Compound & Symmetry & System & Method & Cell volume per atom [Å³/atom] & measured \\
\hline
Ti$_{4}$MoWC$_{4}$ & Pm & +1.5% isotropic strain within the (001) plane & PET-MAD-S 1.6 (machine-learned potential) & 11.8 & - \\
AuCo$_2$MnN & P4/mmm & - & GGA-PBEsol & 11.1 & - \\
Mg3GeSe4 & I-42m & - & DFT-LDA & 27.0 & - \\
Ga3GeCN3 & Pm & at 3 GPa & r²SCAN+D3(BJ)-ATM & 11.3 & - \\
CdO & R3m & +1% uniaxial strain parallel to [0001] & GGA-PBEsol & 16.1 & unstrained CdO (Fm-3m): volume 12.94 Å³/atom (diffraction) \\
LaFeGe3 & I4mm & -0.75% biaxial strain in the (001) plane & r²SCAN+SOC & 18.6 & unstrained LaFeGe3 (I4mm): volume 19.01 Å³/atom (295 K, diffraction) \\
Zr$_{2}$SnN & R3m & - & r²SCAN & 17.3 & - \\
Sr$_{4}$Mg$_{4}$SiGe$_{3}$ & Pm & - & DFT-LDA & 24.1 & - \\
Cd$_{7}$Se$_{5}$Te$_{2}$ & R$\bar{3}$m & - & r²SCAN & 24.4 & - \\
SrRh$_{2}$Sb$_{2}$ & P3$_{2}$21 & - & DFT-LDA & 23.4 & - \\
Ta2V3Co & R-3m & - & GGA-PBEsol & 14.0 & - \\
Al2CO & P-4m2 & - & r²SCAN & 11.1 & - \\
TaOs$_{3}$ & Pm$\bar{3}$m & - & DFT-LDA & 14.4 & - \\
NiAu$_{2}$Sn$_{2}$ & P$\bar{6}$m2 & - & GGA-PBEsol & 18.8 & - \\
Li$_{2}$SiS$_{3}$ & Cmc2$_{1}$ & at p = 4 GPa & GGA-PBEsol & 17.7 & - \\
Si$_{2}$GeC & Cm & - & AM05 & 14.9 & - \\
SrAu$_{2}$Cd & R$\bar{3}$m & - & r²SCAN & 25.0 & - \\
KCaBr$_{3}$ & Cmcm & -1.5% isotropic strain within the (001) plane & GGA-PBEsol & 30.7 & - \\
AgCuAl$_{2}$Te$_{4}$ & I$\bar{4}$2m & - & DFT-LDA & 27.9 & - \\
CaMgZn2Al & I-4m2 & -0.75% biaxial strain in the (001) plane & PET-OMat-S (machine-learned potential) & 20.8 & - \\
MgAu$_{2}$Se$_{4}$ & I4$_{1}$/a & - & WC & 22.1 & - \\
AlZrZnSn & Pmmm & - & PET-MAD-S 1.6 (machine-learned potential) & 18.6 & - \\
HfZrAsP & R3m & - & PET-OMat-S (machine-learned potential) & 19.2 & - \\
LiNbO3-type ZnGeO3 & R3c & -1% uniaxial strain along [11-20] & PET-OMAD-S (machine-learned potential) & 9.5 & - \\
CaSnP2O8 & C2/m & - & GGA-PBEsol & 12.7 & - \\
Ca$_{2}$BiBr & R$\bar{3}$m & - & PET-OMat-S (machine-learned potential) & 33.8 & - \\
ordered Mg$_{0.5}$Cd$_{0.5}$Se & I$\bar{4}$2d & - & MACE-MPA-0 (machine-learned potential) & 28.6 & - \\
Na$_{3}$PSe$_{3}$S & R3m & - & GGA-PBEsol & 23.1 & - \\
ScAsSe & I4/mmm & - & GGA-PBEsol & 19.0 & - \\
PoCl & C2/m & +1.5% isotropic strain within the (001) plane & r²SCAN+D3(BJ) & 31.6 & - \\
zinc-blende InN & - & - & vdW-DF3-opt2 & 15.9 & InN (P63mc): volume 15.39 Å³/atom (diffraction) \\
SrIr$_{2}$Si$_{2}$ & I4/mmm & - & HSE03 & 17.7 & - \\